{"formula": "ZrSn3S8", "case": "isolated sheet, uniaxial strain ε_yy = +1.5%, y in-plane and ⊥ shortest lattice vector", "xc": "DFT-PBE", "theoretical smallest direct gap [eV]": 1.164}
{"formula": "Pb2RuTaO6", "sg": "P4/mmm, No. 123", "case": "under uniaxial strain of -1% in the [001] direction", "xc": "MACE-MPA-0 (machine-learned potential)", "volume [Å³ per atom]": 13.4}
{"formula": "CsTlI2", "sg": "P4/mmm, No. 123", "xc": "MACE-MPA-0 (machine-learned potential)", "elastic constant C44 [GPa]": 3.91, "Poisson's ratio (Hill average)": 0.294, "longitudinal speed of sound in a polycrystal [km/s]": 1.927, "transverse speed of sound in a polycrystal [km/s]": 1.041, "elastic Debye temperature [K]": 97.58}
{"formula": "Ru3Ni", "sg": "P-6m2, No. 187", "case": "+2% (0001) biaxial strain", "xc": "DFT-PBE", "lattice constant a [Å]": 2.751, "lattice constant c [Å]": 8.282, "density [g/cm³]": 11.07, "mean distance to the nearest neighbour [Å]": 2.601, "shortest distance from Ni to its first shell of neighbours [Å]": 2.593, "longest distance from Ni to its first shell of neighbours [Å]": 2.751}
{"formula": "hcp Hf", "sg": "P63/mmc", "case": "-0.75% biaxial strain in the (10-10) plane", "xc": "DFT-PBE", "volume [Å³ per atom]": 22.4, "experiment": "unstrained Hf (P63/mmc): volume = 22.38 Å³/atom (diffraction)"}
{"formula": "InB5N6", "sg": "P-62m, No. 189", "case": "under 2 GPa", "xc": "rev-vdW-DF2", "volume [Å³ per atom]": 9.8}
{"formula": "Fe3Co4Ni2Si3", "sg": "P-3m1, No. 164", "case": "-2% (0001) biaxial strain", "xc": "DFT-PBE", "volume [Å³ per atom]": 10.9}
{"formula": "LaYTa2O8", "sg": "P2, No. 3", "case": "+1% strain along the [010] axis, no transverse cell relaxation", "xc": "DFT-PBE", "remark": "doubtful: the result may have an error that comes from the set-up or the analysis", "electron effective mass [electron masses]": 1.76}
{"formula": "sinoite (Si2N2O)", "case": "under uniaxial strain of +2% in the [010] direction", "xc": "GLLB-SC", "theoretical band gap [eV]": 7.83}
{"formula": "ordered Ba0.5Sr0.5TiO3", "sg": "Amm2, No. 38", "case": "+1.2% (001) biaxial strain", "xc": "DFT-PBE", "theoretical band gap [eV]": 2.05, "experiment": "Ba0.5Sr0.5TiO3 (alloy, Pm-3m): optical gap = 3.96 eV (film)"}
{"formula": "wurtzite InSb", "sg": "P63mc", "case": "-1% biaxial strain in the (0001) plane", "xc": "TPSS", "volume [Å³ per atom]": 35.4, "experiment": "unstrained InSb (F-43m): volume = 34.12 Å³/atom (diffraction)"}
{"formula": "InGa2AlSb4", "sg": "Cm", "xc": "DFT-r2SCAN", "electron effective mass [electron masses]": 0.06}